Calculated properties

ordered In0.5Ga0.5Se [P42/m, tetragonal] by LDA -> mh* (harmonic average over directions) 0.656 m0, median photon energy hν for optical transitions 3.472 eV
Ba2CdAs2 [Ibam, orthorhombic], applied [001]–[010] shear of +1.5% by r2SCAN -> strain energy Es 0.350 meV/atom, shear component of the stress tensor 0.228 GPa
Cd3Be3S2Se4 [P3m1, trigonal] by HSE06 -> computed electronic band gap 2.08 eV
In2GaAlS4 [I-4] by B1WC -> computed direct gap Eg,dir 2.637 eV
CaCuO2 [Cmmm, orthorhombic], under biaxial strain of +1.5% in the (010) plane by r2SCAN -> mean density of states in a window of roughly ±0.2 eV centred on EF 0.273 states/eV per atom, strain energy Es 4.622 meV/atom, ⟨σ∥⟩ (tension positive) 4.119 GPa
tetragonal TaRu, under biaxial strain of +1% in the (100) plane by MACE-MPA-0 (machine-learned potential) -> volume per atom 16.2 A^3/atom [experimental value: unstrained TaRu (P4/mmm): volume = 15.37 Å³/atom (diffraction)]
C4H3Cl2NS [P21/c, monoclinic], at p = 6 GPa by rVV10 -> lowest optical phonon frequency at Γ (imaginary shown as negative) 29.02 cm-1
HfNbCrN3 [C2/m, monoclinic] by PBEsol (remark: not the ground state) -> ΔEf -1.18 eV/atom